DFT results

[a model fitted to full electron-phonon transport (PBEsol, on bands fitted to HSE06's)] BaZn₂O₃ (space group Immm): peak directionally averaged thermoelectric power factor for electrons, predicted by a model fit to full matrix elements = 2.4 μW/(cm K²)
[HSE] orthorhombic dineodymium trisulfide (remark: 4f levels left out): calculated energy band gap = 1.32 eV [experiment: Nd2S3 (phase not stated): band gap = 2.7 eV]
[r2SCAN with independent particles and r2SCAN0's gap, where absorption reaches 1 per μm] Zn₂AuF₅ (space group Cmcm), gap: own, wavelength: 589, thickness: 500 (remark: 1.14 eV above the gap): photon energy at which the absorption coefficient reaches 1 μm⁻¹ = 4.05 eV
[r2SCAN, from the Fermi surface] L12 AgAu3 (space group Pm-3m): mean plasma energy ħω_p = 8.53 eV
[r²SCAN] Ho₂S (301) surface (space group Pnma): surface energy = 0.95 J/m^2
[r²SCAN] Mo7Tc (space group P4/mmm), (312) surface: surface energy = 3.06 J/m^2
[r2SCAN with independent particles and HSE06's gap] ZrVO₄ (space group P2/c), gap: HSE06, wavelength: 193, thickness: 500: difference in optical absorption threshold between polarizations = 0.09 eV, linear absorption coefficient at a wavelength of 193 nm = 49.78 per μm, maximum theoretical power conversion efficiency (PCE) of a solar absorber layer 500 nm thick = 3.7 %, high-frequency dielectric constant ε∞ in the independent-particle approximation = 5.11, νd = 22.3
[G0W0 from r2SCAN (with r2SCAN's spin-orbit coupling added)] RbAgHfTe₃ (space group P2₁/m): calculated lowest direct energy gap at the G0W0 level including spin–orbit interaction = 0.95 eV, calculated difference between the direct and fundamental band gaps (G0W0+SOC) = 0.04 eV
[r2SCAN+U] Rb3FeO3 (space group C2/m): modulus of rigidity (G) = 15 GPa, modulus of elasticity = 41 GPa
[r2SCAN+rVV10] SrS2 (space group I4/mcm): formation energy per atom = -1.66 eV atom⁻¹
[r2SCAN+rVV10, with independent particles] In₅Se₈ (space group F4̄3m): imaginary part of the film's refractive index at 365 nm = 0.76, film refractive index at 365 nm = 3.40
[r²SCAN] BaCdGa₄O₈ (0001) surface (space group P3̄1m): E_vac − E_VBM = 5.62 eV
[r²SCAN] wurtzite AlN (space group P63mc), (10-10) surface: E_vac − E_VBM = 5.79 eV [experiment: AlN (P63mc): ionisation energy = 9.5 eV (air-exposed epitaxial film, unchanged after sputter and anneal, synchrotron ARUPS)]
[r2SCAN+rVV10] Sc₂OsZn (311) surface (space group Fm3̄m): surface energy = 2.04 J/m^2
[r²SCAN] RbY₃S₄ (space group P6₃/mmc): mean atomic volume = 24.0 Å³ per atom
[r2SCAN+rVV10] CuZnGaTe₃ (space group Cm): maximum directional lattice thermal conductivity at 300 K from the Boltzmann transport equation with r2SCAN = 12.86 W/m·K
[r2SCAN+U] La4Ni3O8 (space group I4/mmm) (remark: without scattering by spins): a-axis lattice thermal conductivity κ_lat at 300 K (r2SCAN+U, phonon BTE) = 6.09 W/m·K, lattice contribution to the thermal conductivity along b at 300 K (Peierls–Boltzmann equation, r2SCAN with a Hubbard U correction) = 6.09 W/m·K, κL along c at 300 K (r2SCAN+U, phonon BTE) = 3.25 W/m·K, largest eigenvalue of κ_lat (r2SCAN+U, phonon BTE, T = 300 K) = 6.09 W/m·K, orientation-averaged κph at 300 K with all elements monoisotopic (Boltzmann transport, r2SCAN with a Hubbard U correction) = 5.16 W/m·K
[a Pourbaix diagram (r2SCAN, with tabulated energies of ions and oxides)] LaCuSi (space group P6₃/mmc), pH: 7: energy above the Pourbaix hull at pH = 7 and E = 1.23 V = 6.08 eV atom⁻¹, dissolved plus gaseous atom fraction on an O- and H-free basis (pH = 7, E = 1.23 V) = 67 %, Pilling–Bedworth ratio for the O-containing solids formed at pH 7 and 1.23 V = 0.3
[r²SCAN] LaO(O₂) (space group Cmcm): mass density = 5.76 g cm⁻³, E_hull (compound itself excluded from the hull) = 59 meV per atom, E_coh = 5.42 eV atom⁻¹
[r2SCAN+U] NiTaO₃ (space group P1̄): mass density = 7.73 g cm⁻³, E_hull (compound itself excluded from the hull) = 288 meV per atom
[HSE] Mg₆GeO₈ (space group Fm3̄m): calculated smallest valence-to-conduction band separation at the same k-point = 6.18 eV, calculated band-gap energy (incl. SOC) = 6.17 eV
[r²SCAN] CsSi₃As₃ (space group Pbam): formation energy per atom = -0.34 eV atom⁻¹
[r2SCANh, of the electrons alone, at long wavelengths] Ag₂MgSiS₄ (space group Pc): optical anisotropy Δn = 0.061, refractive index n = 2.218
[r2SCAN+rVV10] Bi₂Te₂S (space group R3̄m): lattice thermal conductivity along the a axis at 300 K from the Boltzmann transport equation with r2SCAN = 2.72 W/m·K, b-axis κl at T = 300 K obtained by solving the BTE with the r²SCAN functional = 2.72 W/m·K, κL,c(300 K) from DFT (r2SCAN) + phonon BTE = 0.77 W/m·K, MFP below which phonons contribute 50% of κ_lat at 300 K (r²SCAN, BTE) = 32.4 nm, κL (avg., isotopically pure, 300 K, r2SCAN-BTE) = 2.08 W/m·K, four-phonon (4ph) share of scattering among the phonons responsible for heat transport at 300 K from the Peierls–Boltzmann equation in r2SCAN = 10.5 %
[r2SCAN+U] MnBO₃ (space group C2/c): mass density = 4.13 g cm⁻³, E_hull (compound itself excluded from the hull) = -2 meV per atom
[r²SCAN] Lu₃HfAs₄ (space group Cmmm): mass density = 9.54 g cm⁻³, E_hull (compound itself excluded from the hull) = 5 meV per atom, E_coh = 5.41 eV atom⁻¹, N(EF) = 0.20 per eV per atom
[Boltzmann equation in r2SCAN] sillimanite (Al₂SiO₅) (space group Pnma), temperature: 300: r²SCAN-calculated mean κph at 300 K = 18.79 W/m·K, lattice thermal conductivity along the least conductive direction at 300 K (BTE, r2SCAN) = 13.27 W/m·K, anisotropy factor κ_lat(max)/κ_lat(min) at T = 300 K from the BTE with the r2SCAN meta-GGA = 2.18, mean relative spectral width of the phonon modes at 300 K from Boltzmann transport theory at the r²SCAN level = 0.85 %, coherence fraction κC/(κP + κC) at 300 K from r2SCAN BTE calculations = 4.07 % [experiment: thermal conductivity = 9.09 W/(m K) (sillimanite, polycrystal, 298 K)]
[r2SCAN+rVV10] Tl₂Ag₂GeTe₄ (space group P2/c): net magnetic moment μ = 0.00 Bohr magnetons per atom
[DD-r2SCANH with spin-orbit coupling] potassium tetraperoxoniobate(V) (space group I4̄2m): calculated energy band gap = 7.01 eV
[r²SCAN] NbMo4 (space group C2/m), (20-1) surface: surface energy = 3.13 J/m^2
[r2SCAN+rVV10] Sn₂TeS (space group Pm): mass density = 5.72 g cm⁻³, E_hull (compound itself excluded from the hull) = 60 meV per atom, E_coh = 3.47 eV atom⁻¹
[r²SCAN] Th₃NpN₆ (space group R3̄): modulus of rigidity (G) = 60 GPa, modulus of elasticity = 160 GPa